First-principles data

| Formula | Space group | System | Functional | Volume per atom [Å³ per atom] | experimental value |
|---|---|---|---|---|---|
| C₁₀H₈BrN₃O₂ | #11 | - | r²SCAN+D3(BJ) | 10.6 | volume 11.25 Å³/atom (295 K, diffraction) |
| Ga₃In₂As₂P₃ | #44 | - | SevenNet-0 (machine-learned potential) | 24.0 | - |
| ZnSe | #160 | +1% biaxial strain in the (0001) plane | PET-OMat-S (machine-learned potential) | 24.0 | unstrained ZnSe (F-43m): volume 22.76 Å³/atom (diffraction) |
| Al6N2P3As | P3m1 | +1% biaxial strain in the (0001) plane | DFT (r2SCAN) | 17.4 | - |